Simulation summary

DFT (PBEsol) predicts that a neutral palladium vacancy (next to 8 Pd and 4 Zr) in LaZrPd6 in P4/mmm (32-atom supercell, referenced to the pure elements) has a defect formation energy of 2.36 eV.
DFT-LDA predicts that a neutral silver vacancy (site 2 of 2) in Ag2TlBiCl6 in R3 (30 atoms per supercell) (remark: doubtful) has a net spin magnetisation per cell of 0.351 μ_B and a maximum local spin moment of 0.051 μ_B.
DFT (PBEsol) predicts that Ru2NiGeSi2 in P4/mmm has a volume per atom of 12.4 Å^3/atom.
TASK predicts that ordered In0.25Al0.75N in P2_1 has a calculated largest energy gap near the Fermi level of 3.780 eV and a calculated gap between the highest occupied and lowest unoccupied levels of 3.780 eV.
r2SCAN meta-GGA gives RuRhCr2P4 in Pm (remark: not the ground state; doubtful: it relaxed to a cell whose proportions differ from the given one's by over 8%) a Voigt-Reuss-Hill Poisson ratio ν_VRH of 0.237, a longitudinal sound velocity vl (polycrystalline) of 6.397 km/s, a transverse elastic wave velocity in the polycrystal of 3.753 km/s and a θD from elastic constants of 519.5 K.
r2SCAN meta-GGA predicts that the (010) surface of Cd3Se2Te in Imm2 (13.2 Å film) has an electron affinity (EA) of 4.25 eV.
mBEEF gives ordered Cs2S0.5Se0.5 in R-3m a volume per atom of 49.1 Å^3/atom.
HSE06+D3(BJ) gives an arsenic-on-selenium substitution (site 1 of 7) in ordered PtSe1.75Te0.25 in P3m1 (1 in every 21 substituted) (remark: doubtful: it includes the strain energy of another functional's geometry) a substitution energy E_sub of 0.05 eV.
MACE-MPA-0 (machine-learned potential) gives a neutral palladium vacancy in PdTe2 in Pnma (24-site supercell, μ_Te at the Te-rich limit) a defect formation energy of 0.33 eV.
PET-OMat-S (machine-learned potential) predicts that NiCu2Ru6 in Immm has a transverse elastic wave velocity in the polycrystal of 3.210 km/s and a θD from elastic constants of 452.3 K.
HSE06 hybrid DFT predicts that an iron-on-silicon substitution in HP-clinoenstatite MgSiO3 (Fe doping level: 8.33%) has a unit cell dimension a of 9.459 Å, a b of 8.845 Å, a length of lattice vector c of 5.041 Å, an average distance from the dopant site to its 4 nearest neighbors of 1.781 Å and a volume change per atom of 0.931 %.
MS0 gives S substituting for N (next to 1 Cr, 1 Ti and 4 W) in TiWCr2N2 in P4mm (1 in 8) a density of states within about 0.4 eV of the Fermi energy of 0.436 states/eV per atom.
DFT (PBEsol) predicts that a neutral Ca interstitial in Ca6As3O2 in I4/mmm (33-atom cell, from the pure elements) has a defect formation energy of -1.40 eV.
r2SCAN+SOC predicts that a neutral zirconium vacancy (site 1 of 2) in Zr6C5O in C2/m (36 atoms per supercell) has a density of states within about 0.4 eV of the Fermi energy of 0.182 states/eV per atom.
optPBE-vdW gives a thin (101)-oriented layer of NiCuIn4 (t_film ≈ 7 Å, surface ∥ parent {111}_cubic, outermost In → Sn) a work function Φ of 4.49 eV.
TM gives the (101) surface of scheelite-type LuVO4 in I41/a (13.5 Å film) a calculated smallest direct gap of 2.582 eV. Experimentally, bulk LuVO4 (I41/amd) has a band gap of 3.79 eV (normal-incidence reflectance maximum).